Compound  Space group  Method  Result  experiment
AcIrO3  Pnma, No. 62  HSE06 hybrid DFT  computed minimum direct band gap 2.41 eV; computed band gap with SOC 2.12 eV  -
GeLu2O5  Pnnm, No. 58  HSE06 hybrid DFT  computed minimum direct band gap 5.27 eV; density ρ 6.42 g/cm^3; energy relative to the most stable decomposition products 48 meV atom⁻¹  -
AlAuB4Cd4F28  P-1, No. 2  HSE06 hybrid DFT  computed minimum direct band gap 3.64 eV; computed band gap with SOC 3.69 eV  -
AsCd2Se2Y  P-3m1, No. 164  r²SCANh  computed minimum direct band gap 0.83 eV; density ρ 5.45 g/cm^3; energy relative to the most stable decomposition products 27 meV atom⁻¹  -
Cs2P2Si  Ibam, No. 72  HSE06 hybrid DFT  computed minimum direct band gap 2.41 eV; computed band gap with SOC 2.01 eV  -
AlLa3O6  Pnma, No. 62  HSE06 hybrid DFT  computed minimum direct band gap 5.48 eV; density ρ 5.29 g/cm^3; energy relative to the most stable decomposition products 67 meV atom⁻¹  -
mullite-type Al4Bi2O9  -  HSE06 hybrid DFT  computed minimum direct band gap 4.10 eV; computed band gap with SOC 3.92 eV  -
O12Rb2Ta2TeW  C2/m, No. 12  HSE06 hybrid DFT  computed minimum direct band gap 4.66 eV; density ρ 6.29 g/cm^3; energy relative to the most stable decomposition products 4 meV atom⁻¹  -
calcite-type BGaO3  R-3c, No. 167  HSE06 hybrid DFT  computed minimum direct band gap 6.24 eV; computed band gap with SOC 6.24 eV; density ρ 4.98 g/cm^3; energy relative to the most stable decomposition products -8 meV atom⁻¹  -
Mg3S6Si2  P-31c, No. 163  HSE06 hybrid DFT  computed minimum direct band gap 3.96 eV; density ρ 2.43 g/cm^3; energy relative to the most stable decomposition products 33 meV atom⁻¹  -
Bi4Ge5O18Os  P1, No. 1  r²SCANh  computed minimum direct band gap 2.20 eV; density ρ 6.74 g/cm^3  -
Al2Ga4O9  C2/m, No. 12  HSE06 hybrid DFT  computed minimum direct band gap 4.74 eV; computed band gap with SOC 4.69 eV; density ρ 5.24 g/cm^3; energy relative to the most stable decomposition products 3 meV atom⁻¹  -
WFeSi  F-43m  HSE06 hybrid DFT  computed minimum direct band gap 1.44 eV; computed band gap with SOC 0.58 eV  -
LiMg2N4ScSr2  P21, No. 4  HSE06 hybrid DFT  computed minimum direct band gap 2.89 eV; computed band gap with SOC 2.77 eV  -
Al2BeO4  Fd-3m, No. 227  HSE06 hybrid DFT  computed minimum direct band gap 8.70 eV  Al2BeO4 (Pnma): band gap = 9.0 eV (single crystal, 300 K, estimate from VUV reflection and luminescence excitation spectra)
As2Ba2Cd  Pmmn, No. 59  HSE06 hybrid DFT  computed minimum direct band gap 0.99 eV  -